DFT results

Zr₂CAl MAX phase, constrained to the Zr₂CSn lattice | r2SCAN | mean distance to the closest neighbouring atom 2.514 Å | mean distance d_avg of the 12 nearest atoms from the Al site 3.236 Å
AlB₅P₆ [No. 38], under an applied pressure of 3 GPa | GFN1-xTB (tight binding) | density of electronic states g(E) within roughly 0.4 eV on either side of the Fermi level 0.101 states/eV per atom
GaInSe₃ [No. 140] | r2SCAN | density of electronic states g(E) within roughly 0.2 eV on either side of the Fermi level 0.332 states/eV per atom
Tl₆SiGeF₁₄ [No. 65], under an applied pressure of 4.5 GPa | SevenNet-0 (machine-learned potential) | mean atomic volume 15.8 Å³ per atom
Cu₃AgO₂ [No. 64], uniaxially strained by +1% along [100] | PBEsol | computed bandgap 0.46 eV
galena (PbS) | PBE | G_Hill 30.40 GPa | VRH Young's modulus 76.57 GPa | elastic constant C11 125.8 GPa | elastic constant C12 16.72 GPa | elastic constant C44 20.11 GPa; vs measured: shear modulus = 31.9 GPa (galena, single crystal, 298 K), Young's modulus = 68.95 GPa (polycrystal, PECS sintered, resonant ultrasound spectroscopy), C11 = 127 GPa (rock salt, 300 K), C12 = 29.8 GPa (300 K), C44 = 23 GPa (300 K)
BaSr2V3O9 [C2221] | r2SCAN | maximum atom-resolved spin moment 1.140 μ_B
AlLaCaO₄ [No. 107] | PBEsol | computed smallest valence-to-conduction band gap at the same k-point 3.371 eV
MoVC₂ [No. 123] | MACE-MPA-0 (machine-learned potential) | K0 350 GPa
CuAl₂ [No. 164], ε_biax = -2% in the (0001) plane | PBE | density of electronic states g(E) within roughly 0.2 eV on either side of the Fermi level 0.217 states/eV per atom | ⟨vF⟩ 10.89 10⁵ m/s
ordered Ta₀.₅Nb₀.₅Ru₃ [No. 123], ε_biax = +1.6% in the (001) plane | LDA | density of electronic states g(E) within roughly 0.2 eV on either side of the Fermi level 1.143 states/eV per atom | mean in-plane stress σ∥ (positive = tensile) 6.088 GPa
AlGa₂As₃ [No. 156], uniaxially strained by +2% along [11-20] | HSE06 | computed smallest valence-to-conduction band gap at the same k-point 1.443 eV